First-principles data

Pb2BiTaO6 (space group Amm2, No. 38) | r²SCAN | computed E_g 1.96 eV
InSe (space group I4/mcm, No. 140), lattice parameters set to InTe values | GGA-PBEsol | computed E_g 0.18 eV [experimental value: unstrained InSe (ε and β): band gap = 1.25 eV (298 K, direct, approximate)]
AuTlSe2 (space group I-4m2, No. 119), -1% (001) biaxial strain | GGA-PBEsol | computed E_g 0.00 eV
Zn3GeO4 (space group Cm, No. 8) | HSE | computed E_g 1.14 eV
TiSi2GeO8 (space group P-1, No. 2) | GW (G0W0 from PBE) | computed E_g 3.84 eV
ordered In0.4Al0.6P (space group Imm2, No. 44), -1% (100) biaxial strain | GGA-PBEsol | computed E_g 1.16 eV
Sr2BiH (space group P4/mmm, No. 123) | HSE (remark: doubtful: the step to a band edge, which was taken from another method's bands, may not hold here) | computed E_g 0.38 eV
Cd3Hg3Be5ZnS12 (space group P31m, No. 157), -4.5% (0001) biaxial strain | r²SCAN | computed E_g 0.73 eV
Fe2Co3Ni3 (space group P4mm, No. 99) | r²SCAN | computed E_g 0.00 eV
InGa3Se3S (space group P3m1, No. 156), +1.5% strain applied along the [1-100] axis | PBE0+D3(BJ)-ATM | computed E_g 1.89 eV
Pb2SbTaO6 (space group Amm2) | r²SCAN | computed E_g 0.84 eV
NiCuIn4 (space group I422, No. 97) | GGA-PBE | computed E_g 0.00 eV
HfTiO4 (space group P4/mmm) | HSE | computed E_g 2.80 eV [experimental value: HfTiO4 (orthorhombic, Pbcn): optical gap = 3.42 eV (film, annealed, indirect allowed transition, XPS Hf:Ti 0.38:0.62, optical absorption)]
WZ AlAs, -1% (10-10) biaxial strain | GW (G0W0 from PBE) | computed E_g 2.23 eV [experimental value: unstrained AlAs (F-43m): band gap = 2.17 eV (298 K)]
CoNiGeSi (space group P2_1, No. 4), +3% (010) biaxial strain | GGA-PBEsol | computed E_g 0.00 eV
IrPtCu2Al8 (space group C222) | GGA-PBE | computed E_g 0.00 eV
ordered Mg0.5Zn0.5O (space group P4/mmm, No. 123), -2.4% [110] uniaxial strain, lateral dimensions fixed | GW (G0W0 from PBE) | computed E_g 3.06 eV [experimental value: Mg0.5Zn0.5O (alloy, P63mc): band gap = 4.5 eV (film)]
La2CuAl (space group P4/mmm, No. 123), -1% strain applied along the [001] axis | GGA-PBE | computed E_g 0.00 eV
CsI (space group Pm-3m, No. 221), lattice parameters set to CsBr values | HSE06@PBE | computed E_g 4.86 eV [experimental value: unstrained CsI (Pm-3m): band gap = 6.2 eV]
MgVAsO6 (space group Cm, No. 8), +1.5% [001] uniaxial strain, lateral dimensions fixed | r²SCAN | computed E_g 2.51 eV
VHfSi2 (space group Pmmm, No. 47), lattice parameters set to VTiSi2 values | GGA-PBEsol | computed E_g 0.00 eV
TaSbO5 (space group I4mm, No. 107) | HSE | computed E_g 3.73 eV
ordered ZnS0.5Se0.5 (space group P3m1, No. 156), +2% strain applied along the [11-20] axis | HSE06@PBE | computed E_g 2.31 eV
wurtzite ZnS (space group P6_3mc, No. 186), -1% (10-10) biaxial strain | HSE06@PBE | computed E_g 3.26 eV [experimental value: unstrained ZnS (2H, P63mc): band gap = 3.91 eV (2 K, gap at Gamma)]
CsICl2 (space group R-3m, No. 166), sheared by +1.5% between the [0001] and [1-100] axes | PBE+D3 | computed E_g 2.03 eV
Pb3SnTi2O9 (space group P-3m1) | HSE | computed E_g 3.55 eV
AlP2 (space group P6/mmm, No. 191) | GGA-PBEsol | computed E_g 0.00 eV
HfTiZr2S8 (space group C222) | GGA-PBE | computed E_g 0.16 eV
Cu2InAlO4 (space group C2/m), +1% biaxial strain in the (001) plane, other dimensions held | r²SCAN | computed E_g 1.17 eV
ReSb4 (space group P-1, No. 2), +1% (100) biaxial strain | GGA-PBEsol | computed E_g 0.00 eV
SrScCu10 (space group P6/mmm, No. 191) | optB88-vdW | computed E_g 0.00 eV
sphalerite-type CdTe | GW (G0W0 from PBEsol) | computed E_g 1.29 eV [experimental value: band gap = 1.5 eV (sphalerite, at Γ)]